DFT results

SCAN+rVV10 run on Cu2GaAlTe4 (I-42m), Hg substituting for Cu, 1 in 8 finished: calculated max. energy gap near EF = 0.252 eV, calculated occupied-unoccupied gap = 0.000 eV; vs experiment: Cu2GaAlTe4 (alloy, I-42d): band gap = 1.45 eV (nanostructure)
DFT-LDA run on BiSbOS2 (P4/nmm, no. 129) finished: ΔEf = -0.80 eV per atom
optPBE-vdW run on Ni3Co3Fe (R3m, no. 160), (11-20) face, film thickness 4.9 Å finished: work function Φ = 4.59 eV
hybrid DFT (HSE06) run on Ge2As2Te5 (P-3m1, no. 164), substitutional Sb on the Ge site, 1/8 substitution (remark: doubtful: it includes the strain energy of another functional's geometry) finished: substitutional energy = 0.53 eV